Computed values

## demicheleite-(I) (bismuth sulfide iodide)
BLYP results
remark: doubtful: it includes the strain energy of another functional's geometry
formation energy: -0.41 eV per atom
experiment: formation enthalpy -121.7 kJ/mol (powder, 298 K, EMF of concentration cells)

## Ag2 K1 Sb1 Te4 (I4̄2m)
SevenNet-l3i5 (machine-learned potential) results
formation energy: -0.27 eV per atom

## CsCl-type LiAg (Pm3̄m)
r2SCAN+D3(BJ) results
remark: doubtful: it includes the strain energy of another functional's geometry
formation energy: -0.17 eV per atom

## Hf3 O8 Zr1 (P1)
GGA-PBEsol results
formation energy: -3.66 eV per atom